First-principles data

With r2SCAN+rVV10, we obtain for Pb(OH)Cl [Pnma] a calculated density of 6.30 g/cc, an energy relative to competing phases of -36 meV atom⁻¹ and a cohesive energy per atom of 3.73 eV atom⁻¹. Measurements on it find a density of 6.24 g/cm³ (laurionite, artificial crystals).
With r2SCAN+rVV10, we obtain for tin(II) oxide [Pca2_1, orthorhombic] a magnetization M of 0.00 μB/atom.
With PBE, we obtain for copper thiochromite [P2_1/c, monoclinic] an average volume per atom of 16.0 Å^3/atom. As measured, CuCr2S4 (Fd-3m) has a volume of 16.88 Å³/atom (diffraction).
Calculations on LuBiTeS2 [R3m, rhombohedral] with r2SCAN+rVV10 yield a magnetization M of 0.00 μB/atom.
With PBEsol+DMFT at 600 K with a fixed double counting, we obtain for HfMn6Sn4As2 [P6/mmm, hexagonal] (double counting: fixed, kelvin: 600) a proportion of states on the magnetic ions at the poorer edge of the DMFT band gap, defined as 0 if the gap is absent or set by a broad band of 0.0 %.
Calculations on FeI3 [C2/m] with r2SCAN+rVV10 yield a calculated density of 4.34 g/cc and a cohesive energy per atom of 2.59 eV atom⁻¹.
Calculations on Mg2Nb [P4/nmm, tetragonal] with r2SCAN yield a magnetization M of 0.00 μB/atom.
Calculations on BaRh2SbAs [I4mm, tetragonal] with r2SCAN yield a magnetization M of 0.00 μB/atom.
With HSE06, we obtain for LuBiTa2O8 [I-4, tetragonal] a calculated band gap of 4.67 eV.
Calculations on titanite-type CaAlTaO5 with r2SCANh yield an average volume per atom of 12.5 Å^3/atom. Experimentally, CaAlTaO5 (P21/c) has a volume of 12.47 Å³/atom (170 K, diffraction).
With PBEsol, we obtain for SiPN3 [Cc, monoclinic] (compare: mixture) a V0 (PBEsol) of 11.30 Å^3/atom and a formation energy calculated with the PBEsol functional of -0.777 eV atom⁻¹.
Calculations on Rb2NaTmCl6 [Fm-3m] with r2SCAN+rVV10 (remark: 4f moments left out) yield a magnetization M of 0.00 μB/atom.
With r2SCAN+U, we obtain for CsAg2FeF6 [F-43m, cubic] an average volume per atom of 16.1 Å^3/atom.
With r2SCAN, we obtain for lithium aluminium oxide [C2/m, monoclinic] a calculated density of 3.52 g/cc, an energy relative to competing phases of 27 meV atom⁻¹ and a cohesive energy per atom of 5.65 eV atom⁻¹. In the lab, LiAlO2 (phase not stated) shows a density of 2.554 g/cm³.
With r2SCAN+rVV10, we obtain for Rb2PdO2 [Immm] a compression modulus of 64 GPa.
Calculations on Rb2Lu3SbS4 [R-3m, rhombohedral] with HSE06 yield a calculated minimum direct band gap of 1.55 eV.
Calculations on caesium silver bismuth chloride double perovskite [Fm-3m, cubic] with r2SCAN yield an ion-clamped dielectric constant (r²SCAN) of 3.84.
Calculations on KCuTiSe3 [Cmc2_1, orthorhombic] with r2SCAN yield an E_f of -1.15 eV atom⁻¹.
Calculations on LiAcSiO4 [I-4, tetragonal] with HSE06 yield a calculated minimum direct band gap of 6.65 eV, a calculated density of 5.86 g/cc and an energy relative to competing phases of 12 meV atom⁻¹.
With r2SCAN+rVV10, we obtain for Ca3ScSb3 [R3c, rhombohedral] an E_f of -1.22 eV atom⁻¹.
With PBE, we obtain for CsKSe [P4/nmm, tetragonal] a calculated density of 3.11 g/cc, an energy relative to competing phases of 13 meV atom⁻¹ and a cohesive energy per atom of 2.49 eV atom⁻¹.
With PBE+U, we obtain for Mn2F5 [C2/c, monoclinic] a calculated density of 2.59 g/cc. Experimentally, Mn2F5 (phase not stated) has a density of 3.86 g/cm³ (powder, directly measured, not X-ray).
Calculations on Fe2SnS4 [I4] with r2SCAN yield a calculated density of 3.74 g/cc, an energy relative to competing phases of 56 meV atom⁻¹ and a cohesive energy per atom of 3.96 eV atom⁻¹. As measured, Fe2SnS4 (distorted inverse spinel, I41/a) has a density of 4.32 g/cm³ (single crystal, X-ray density, X-ray diffraction).
With PBE, we obtain for MgAlGe [P4/nmm, tetragonal] an E_f of -0.06 eV atom⁻¹.